Simulation summary

## Bi1 Hf1 Ti1 (Pnma, #62)
r²SCAN results
formation energy: -0.2 eV per atom

## NaLuO2 (R-3m)
r²SCAN results
formation energy: -3.1 eV per atom

## Co2 Fe1 Mn1 Ni8 (P-31m, #162)
GGA-PBEsol results
formation energy: 0.0 eV per atom

## CuAl<sub>2</sub>O<sub>4</sub> spinel
MACE-MPA-0 (machine-learned potential) results
formation energy: -2.4 eV per atom
observed: formation enthalpy = -1824 kJ/mol (powder, DSC of the reaction with CO)

## Al1 Ni1 Sc2 (P4/mmm, #123)
SevenNet-0 (machine-learned potential) results
formation energy: -0.5 eV per atom

## Ta5Pt (Cmmm)
rMS-RPBEl results
remark: doubtful: it includes the strain energy of another functional's geometry
formation energy: -0.3 eV per atom

## CaMg2Cu2 (Cmc21)
DFT-LDA results
remark: doubtful: it includes the strain energy of another functional's geometry
formation energy: -0.1 eV per atom

## CoTaNbSe6 (Cm)
DFT-LDA results
remark: doubtful: it includes the strain energy of another functional's geometry
formation energy: -0.6 eV per atom